Simulation summary

Sr3Pt2Sn3 [Cmcm] by DFT-r2SCAN → volume per atom 27.3 Å^3/atom
B2 RbH by DFT-r2SCAN → volume per atom 22.8 Å^3/atom [experimental value: RbH (Fm-3m): volume 27.35 Å³/atom (298 K, diffraction)]
HfCr2Al4 [I4/mmm] by DFT-r2SCAN → volume per atom 15.7 Å^3/atom
Pa7Te [Fm-3m] by DFT-r2SCAN → volume per atom 24.4 Å^3/atom
Sc6C2I11 [P-1] by r2SCAN+rVV10 → volume per atom 30.9 Å^3/atom
CaY2Al2 [P4/mbm] by DFT-r2SCAN → volume per atom 27.1 Å^3/atom
VMn2Co [Fm-3m] by DFT-r2SCAN → volume per atom 12.5 Å^3/atom
TiAgAuIn [I-4m2] by DFT-r2SCAN → volume per atom 18.1 Å^3/atom